First-principles data

r2SCAN run on alpha-titanium in No. 194, substitutional Sr impurity, x_Sr = 5.56% finished: density of states within about 0.4 eV of the Fermi level = 1.192 states/eV per atom
r2SCAN run on YAl4Sn in F-43m finished: density of states within about 0.4 eV of the Fermi level = 0.541 states/eV per atom
PBEsol run on Hf1 N2 W3 in No. 99, F incorporated on the N sublattice (next to 4 Hf and 2 W), site fraction 1/8 finished: density of states within about 0.4 eV of the Fermi level = 0.403 states/eV per atom
r2SCAN run on I1 Mo3 Se3 in No. 148, neutral Mo self-interstitial, 28-atom supercell (remark: doubtful: the average over energy may be far from the value at the Fermi level itself, and can even change the other way) finished: density of states within about 0.4 eV of the Fermi level = 0.318 states/eV per atom
HSE06 run on Ga1 La1 Rh1 in No. 129, neutral H in an interstitial position, 24-atom supercell finished: density of states within about 0.4 eV of the Fermi level = 0.532 states/eV per atom
LDA run on TiSnSe2Te2 in P2/m, neutral Sn interstitial, 24-atom cell finished: density of states within about 0.4 eV of the Fermi level = 0.436 states/eV per atom
HSE06 run on Ge2 Ru2 Yb1 in No. 139, neutral antisite Ge on the Ru sublattice, 25-atom supercell finished: density of states within about 0.4 eV of the Fermi level = 0.387 states/eV per atom
r2SCAN+SOC run on As2 Ga1 In3 N2 in No. 38, neutral vacant As site, 32-atom supercell finished: density of states within about 0.4 eV of the Fermi level = 0.185 states/eV per atom
LDA run on Ga1 Sb2 Ti3 Zr3 in No. 189, Bi incorporated on the Sb sublattice, site fraction 1/6 finished: density of states within about 0.4 eV of the Fermi level = 0.643 states/eV per atom
r2SCAN run on Ga3 La2 Ni1 Pt4 in No. 115, neutral antisite Ni on the Pt sublattice (site 3 of 3), 30-atom supercell finished: density of states within about 0.4 eV of the Fermi level = 0.594 states/eV per atom
PBEsol run on ordered Sn₀.₅Si₃.₅C in No. 8, neutral vacant C site (next to 2 Si), 30-atom supercell finished: density of states within about 0.4 eV of the Fermi level = 0.213 states/eV per atom
PBEsol run on Bi2 S1 Sc2 Sr2 in No. 139, neutral vacant S site, 35-atom supercell finished: density of states within about 0.4 eV of the Fermi level = 0.958 states/eV per atom
r2SCAN+rVV10 run on As1 Hg1 Pd5 in No. 123, Ni incorporated on the Pd sublattice (12-fold site), site fraction 1/20 (remark: doubtful: the average over energy may be far from the value at the Fermi level itself, and can even change the other way) finished: density of states within about 0.4 eV of the Fermi level = 0.510 states/eV per atom
LDA run on Au1 Ir1 Rh1 Zn3 Zr3 in No. 143, neutral vacant Zn site, 27-atom supercell finished: density of states within about 0.4 eV of the Fermi level = 0.609 states/eV per atom
HSE06 run on Ca3 In1 Ni8 in No. 160 finished: density of states within about 0.4 eV of the Fermi level = 0.478 states/eV per atom
r2SCAN+D3(BJ) run on HfTaS2Te2 in P3m1, neutral Hf-on-Ta antisite, 24-atom cell finished: density of states within about 0.4 eV of the Fermi level = 0.399 states/eV per atom
r2SCAN+rVV10 run on L12 Fe₃Ge finished: density of states within about 0.4 eV of the Fermi level = 0.495 states/eV per atom, largest spin moment on one atom = 2.750 μB; vs measured: ordered moment 2.2 μB (for Fe, magnetization and Mossbauer spectroscopy)
LDA run on Ni3Si4 in R-3m, Sn substituting for Si (6-fold site), 1 in 16 finished: density of states within about 0.4 eV of the Fermi level = 0.314 states/eV per atom
HSE06 run on Sc2RuBi in P4/mmm, Mn substituting for Sc, 1 in 16 finished: density of states within about 0.4 eV of the Fermi level = 0.252 states/eV per atom, spin polarisation near the Fermi level = 2.19 %, net spin moment of the cell = 4.896 μB, largest spin moment on one atom = 4.444 μB
PBEsol run on Se1 Te1 U1 in No. 62 finished: density of states within about 0.4 eV of the Fermi level = 2.081 states/eV per atom, spin polarisation near the Fermi level = 92.36 %, largest spin moment on one atom = 1.919 μB
r2SCAN run on 1T-CrTe2 in P-3m1, neutral H interstitial, 27-atom cell finished: density of states within about 0.4 eV of the Fermi level = 0.394 states/eV per atom, spin polarisation near the Fermi level = 31.75 %, largest spin moment on one atom = 3.082 μB
r2SCAN run on Fe4CoGe2 in R-3m, neutral Co-on-Fe antisite (next to 3 Co, 7 Fe and 4 Ge), 28-atom cell finished: density of states within about 0.4 eV of the Fermi level = 0.557 states/eV per atom, spin polarisation near the Fermi level = -35.25 %, net spin moment of the cell = 43.67 μB, largest spin moment on one atom = 2.814 μB
HSE06 run on Au1 Nb3 in No. 223, As incorporated on the Nb sublattice, site fraction 1/24 finished: density of states within about 0.4 eV of the Fermi level = 0.797 states/eV per atom
optB88-vdW run on As1 Se5 Y6 in No. 12 finished: density of states within about 0.4 eV of the Fermi level = 0.467 states/eV per atom
r2SCAN run on Ca2 Ge3 Pd4 Si1 in No. 115, neutral vacant Pd site (site 3 of 3), 30-atom supercell finished: density of states within about 0.4 eV of the Fermi level = 0.441 states/eV per atom
rev-vdW-DF2 run on Au4 Ba1 Bi1 in No. 216 (remark: doubtful) finished: density of states within about 0.4 eV of the Fermi level = 0.337 states/eV per atom
HSE06 run on Sc9NbGe6 in P-31m, far pair (remark: doubtful: the average over energy may be far from the value at the Fermi level itself, and can even change the other way) finished: density of states within about 0.4 eV of the Fermi level = 0.443 states/eV per atom
r2SCAN run on Ag1 Ni2 Ti2 in No. 127, Nb incorporated on the Ti sublattice, site fraction 1/12 finished: density of states within about 0.4 eV of the Fermi level = 0.767 states/eV per atom
BLYP run on Ru5Si3 in Pbam finished: density of states within about 0.4 eV of the Fermi level = 0.790 states/eV per atom
r2SCAN run on NbCuIn2 in P4/mmm finished: density of states within about 0.4 eV of the Fermi level = 0.264 states/eV per atom
PBEsol run on Ni1 P2 Si1 in No. 115 finished: density of states within about 0.4 eV of the Fermi level = 0.400 states/eV per atom
PBEsol run on Al1 Fe1 Ga4 in No. 140 finished: density of states within about 0.4 eV of the Fermi level = 0.593 states/eV per atom, spin polarisation near the Fermi level = -19.61 %, largest spin moment on one atom = 0.618 μB